DFT results

| Formula | Symmetry | Case | Functional | Remark | Result | experiment |
|---|---|---|---|---|---|---|
| BeSi2C3 | P63/mmc | - | HSE06 | - | calculated minimum direct band gap 2.89 eV | - |
| KMg2PTe | C2/m | Si on P's site | the study of a defect (r²SCAN, against HSE06's band edges) | - | mid-gap defect formation energy in the most favourable chemical-potential limit 1.42 eV; peak position of the acceptor luminescence band 1.01 eV; classical capture barrier 0.59 eV | - |
| GeO2 | Fddd | - | HSE06 | - | average volume per atom 13.4 A^3/atom | GeO2 (P42/mnm): volume 9.22 Å³/atom (diffraction) |
| AuSc18Ga5O36 | P-3 | - | HSE06 | - | formation energy from the elements -3.17 eV/atom | - |
| Cd2Ni(BF4)2F6 | P-3 | (0001)-oriented surface | HSE06, as a correction to r²SCAN+rVV10 | - | HSE06 depth of the valence band maximum below the vacuum level 12.86 eV; HSE06 electron affinity of the most stable surface 8.74 eV | - |
| Y8C3N | R-3m | - | r²SCAN+rVV10 | - | average volume per atom 22.3 A^3/atom | - |
| W3Ni4Pd4 | Immm | - | r2SCAN | - | formation energy from the elements -0.02 eV/atom | - |
| CoAlO3 | Pna21 | (112)-oriented surface, no spin | r2SCAN | may be polar | surface energy σ 2.31 J/m^2 | - |